Formula, Symmetry, System, Functional, Remark, Result, measured
NiBN2, P-3m1, at 8 GPa, TPSS, -, "near-Fermi-level density of states (DOS, window half-width ≈ 0.2 eV) 0.276 states/eV per atom", -
cubic MgZrRuZn, No. 216, -, PBE, -, "near-Fermi-level density of states (DOS, window half-width ≈ 0.2 eV) 0.663 states/eV per atom; mean carrier speed at the Fermi energy 4.183 10⁵ m/s", -
orthorhombic Sr2HfTiO6, No. 25, -, PBE, doubtful, hole effective mass (harmonic mean over directions) 1.354 m0, -
monoclinic YScTa2O8, No. 3, +1.5% axial strain in the [100] direction, LDA, -, cell volume per atom 11.5 Å^3/atom, -
cubic ordered Mg0.75Zn0.25O, No. 221, +1.2% axial strain in the [111] direction, LDA+U, -, cell volume per atom 9.2 Å^3/atom, -
NbW2Mo, Pmmm, "-1.5% biaxial strain in the (001) plane, other dimensions held", PBE, -, mean nearest-neighbour distance 2.726 Å; shortest Nb nearest-neighbour distance 2.726 Å; longest center-to-vertex distance in the Nb coordination polyhedron 2.769 Å, -
cubic SnBi, No. 225, -, PBEsol, -, "near-Fermi-level density of states (DOS, window half-width ≈ 0.2 eV) 0.565 states/eV per atom; GH 24.13 GPa; Young's modulus E in the Hill approximation 63.03 GPa; elastic tensor component C11 131.7 GPa; elastic tensor component C12 15.31 GPa; elastic tensor component C44 12.11 GPa", -
rhombohedral Co3PdGeSi3, No. 146, -, PBE, -, cell volume per atom 12.1 Å^3/atom, -
Pb4C3Ge, P-43m, -, r2SCAN+rVV10, doubtful: it includes the strain energy of another functional's geometry, formation energy per atom 1.27 eV atom⁻¹, -
orthorhombic Ga3Al3N4As2, No. 25, -, PBEsol, -, "near-Fermi-level density of states (DOS, window half-width ≈ 0.4 eV) 0.148 states/eV per atom", -
rutile stannic oxide, -, -, SevenNet-0 (machine-learned potential), without LO-TO splitting, highest-frequency Γ mode without LO–TO splitting 699 cm-1, "highest zone-centre phonon 776 cm⁻¹ (rutile, single crystal, B2g, Raman)"
ruthenium metal (Ru), -, -, GFN1-xTB (tight binding), -, elastic tensor component C44 135.1 GPa; Poisson's ratio (Voigt–Reuss–Hill average) 0.221; polycrystalline longitudinal sound velocity 5.892 km s⁻¹; polycrystalline shear wave velocity 3.527 km s⁻¹; elastic Debye temperature θD 481.4 K, "C44 189.1 GPa, Poisson's ratio 0.25 (hcp), longitudinal speed of sound 6530 m/s, or 6.53 km/s, transverse speed of sound 3740 m/s (hcp), Debye temperature 600 K (hexagonal, approximate)"
GeScInTe4, F222, -, PW91, doubtful, "near-Fermi-level density of states (DOS, window half-width ≈ 0.4 eV) 0.421 states/eV per atom", -
orthorhombic ordered W0.5Mo0.5, No. 65, -, PBE, -, longest center-to-vertex distance in the Mo coordination polyhedron 2.750 Å, -
cubic Mg2ZrSnO6, No. 225, -, B3LYP, -, calculated energy gap 2.69 eV, -
monoclinic RuNiSi2, No. 4, -, PBEsol, -, shortest Ni nearest-neighbour distance 2.354 Å; longest center-to-vertex distance in the Ni coordination polyhedron 2.881 Å, -
α-gallium orthophosphate, No. 152, at 8 GPa, LDA, -, calculated energy gap 4.93 eV, GaPO4 (P3121) at ambient pressure: band gap 7.1 eV
TaWMo, Fmm2, "+1.6% biaxial strain in the (001) plane, other dimensions held", EAM (force field), -, strain energy per atom 14.66 meV/atom; half-trace of the in-plane stress tensor (compression negative) 8.583 GPa, -
tetragonal SrCaTa2O6, No. 123, -, PBE, -, volumetric mass density 7.343 g cm⁻³; mean nearest-neighbour distance 2.189 Å; length of lattice vector a 5.718 Å; cell length c 4.049 Å; mean distance d_avg of the 6 nearest atoms from the Ta site 2.023 Å, -
rhombohedral manganese(II) titanate (MnTiO3), No. 161, -, PBEsol, -, cell volume per atom 10.4 Å^3/atom, MnTiO3 (R-3): volume 10.89 Å³/atom (diffraction)
ordered As2Se1.5S1.5, -, "2D sheet, uniaxial ε = +2% along the shortest lattice translation", PBE0@PBE, -, calculated energy gap 3.25 eV, -
SnZrSSe3, -, sheet, r²SCAN, -, calculated energy gap 0.16 eV, -
zincblende tin monocarbide, No. 216, -, PBE, -, cell volume per atom 16.5 Å^3/atom, -
orthorhombic Al3AsSb2, No. 44, keeping the Ga3AsSb2 lattice, PET-OMAD-S (machine-learned potential), without LO-TO splitting, highest-frequency Γ mode without LO–TO splitting 346 cm-1, -